Computed values

Crystal	Space group	System	Theory	Remark	Result	measured
ordered GeSe₀.₅Te₀.₅	Cm	-1% biaxial strain in the (010) plane	PBE0@PBE	-	calculated bandgap energy 1.21 eV	-
In₃Ga₂AlN₆	Cm	+2.4% shear strain between [001] and [010]	AM05	-	calculated minimum direct energy gap 0.595 eV	-
KSrFe₄As₄	C2/m	+0.5% uniaxial strain along [001]	DFT-PBEsol	doubtful	unit-cell parameter a 12.80 angstrom	-
Cu4OS	P-43m	-	PET-OMAD-S+D3(BJ) (machine-learned potential)	-	atomic volume 15.1 A^3/atom	-
NbW	I4₁/amd	-	DFT (LDA)	doubtful: it includes the strain energy of another functional's geometry	ΔE vs. Cmmm order 0.104 meV atom⁻¹	-
Li₂MgIn	Fm3̄m	-	PET-MAD-S 1.6 (machine-learned potential)	-	lowest Γ-point phonon frequency excluding acoustic modes (imaginary reported as negative) 141.1 cm^-1	-
Li₂TaNbO₆	R3	at 6 GPa	DFT-PBE	-	calculated bandgap energy 3.60 eV	-
Mn₅CuF₁₂	Cmmm	-	DFT-r2SCAN	-	total magnetic moment per atom 0.22 μB per atom	-
Ti₃Pd₃GeSi₂	P6̄2m	-2.4% biaxial strain in the (0001) plane	DFT-PBEsol	-	electronic density of states near the Fermi level (within about 0.2 eV) 0.579 states/eV per atom; direction-averaged in-plane stress σip (positive for tension) -6.622 GPa	-
Mn₆PtNiN₂	P4/mmm	-1.2% biaxial strain in the (001) plane	DFT (LDA)	-	electronic density of states near the Fermi level (within about 0.2 eV) 1.136 states/eV per atom; direction-averaged in-plane stress σip (positive for tension) -9.733 GPa	-
CuFePt₂F₁₂	P1̄	-	MACE-MPA-0 (machine-learned potential)	-	K0 35 GPa	-
AlBAs₂	-	two-dimensional crystal	PET-OMAD-S (machine-learned potential)	-	E_f 0.47 eV/atom	-
wurtz-stannite MgCu₂SiSe₄	-	-	DFT-r2SCAN	-	calculated bandgap energy 1.35 eV	-
Cd4GeSiO8	P3m1	on the lattice of Zn4GeSiO8	DFT-PBEsol	-	calculated minimum direct energy gap 1.901 eV	-
spinel cadmium thioaluminate	Fd3̄m	-	DFT-PBEsol	-	effective mass of electrons 0.34 m0	-
zinc oxide	P4/nmm	-	DFT (LDA)	-	atomic volume 11.1 A^3/atom	ZnO (P63mc): volume = 11.90 Å³/atom (293 K, diffraction)
GaAlNSb	Pmm2	-	DFT-r2SCAN	-	atomic volume 18.5 A^3/atom	-
Fe₈Co₅Ni₃	P2/m	+1.6% biaxial strain in the (001) plane, other dimensions held	DFT-PBEsol	-	electronic density of states near the Fermi level (within about 0.4 eV) 0.944 states/eV per atom; DOS spin polarization near EF -67.60 %; largest atomic spin magnetic moment 2.783 μ_B	-
SnGeSi₂O₈	Cmm2	-	HSE06@PBE	-	calculated minimum direct energy gap 4.359 eV	-
ordered Ge₀.₈₇₅Si₀.₁₂₅	P3m1	+2% biaxial strain in the (0001) plane	DFT-PBEsol	-	lowest Γ-point phonon frequency excluding acoustic modes (imaginary reported as negative) 49.03 cm^-1	-
dicobalt silicide	P6₃/mmc	at 3 GPa	DFT-PBE	-	unit-cell parameter a 3.884 angstrom; cell parameter along the c axis 4.877 angstrom; density 7.608 g/cc; average nearest-neighbor distance 2.308 angstrom; average first-shell bond length around the Co site 2.484 angstrom	Co2Si (orthorhombic, Pnma) at ambient pressure: density = 7.43 g/cm³
IrPd₃GeSi₃	R3	at 4.5 GPa	DFT-PBEsol	-	calculated bandgap energy 0.00 eV	-
Sr₂BN₂Br	R3̄m	-3% biaxial strain in the (0001) plane	DFT-PBEsol	-	lattice strain perpendicular to the (0001) planes 2.568 %	-
ordered Cd₀.₂₅Mg₀.₇₅O	P4̄m2	-	DFT-r2SCAN	doubtful	hole effective mass (harmonic mean over directions) 1.393 m0	-
Sn₂VTe₃S₂Se	P3m1	-	DFT (LDA)	-	N(EF) 0.680 states/eV per atom; DOS spin polarization near EF 46.40 %; largest atomic spin magnetic moment 1.191 μ_B	-
hafnia	Pca2₁	-	PBE0@PBE	-	calculated minimum direct energy gap 7.314 eV	HfO2 (monoclinic, P21/c): smallest direct gap = 5.61 eV (powder, 300 K, diffuse reflectance)
alpha-cristobalite silica	-	-1% uniaxial strain along [110]	HSE06@PBE	-	calculated bandgap energy 7.35 eV	unstrained SiO2 (quartz, P3121): band gap = 9.0 eV (approximate)
TaNbCN	P3m1	-2.4% biaxial strain in the (10-10) plane	revPBE	-	electronic density of states near the Fermi level (within about 0.2 eV) 0.625 states/eV per atom; average Fermi velocity 3.878 10⁵ m/s; E_strained − E_unstrained 9.980 meV atom⁻¹; direction-averaged in-plane stress σip (positive for tension) -4.361 GPa	-
Ce2Al2GeSi	Imm2	+2% uniaxial strain along [001]	DFT-PBE	doubtful	electronic density of states near the Fermi level (within about 0.2 eV) 2.247 states/eV per atom	-
lanthana	P6/mmm	started as P321	DFT-PBEsol	-	ε(0) 20.1	La2O3 (hexagonal, P-3m1): static permittivity = 30
SnCuO₂	P4mm	-	DFT (LDA)	doubtful: it includes the strain energy of another functional's geometry	E_f -1.07 eV/atom	-
B₃N₂P	P3m1	-	PET-OMat-S (machine-learned potential)	without LO-TO splitting	maximum zone-center phonon frequency (no LO-TO splitting) 1175 cm^-1	-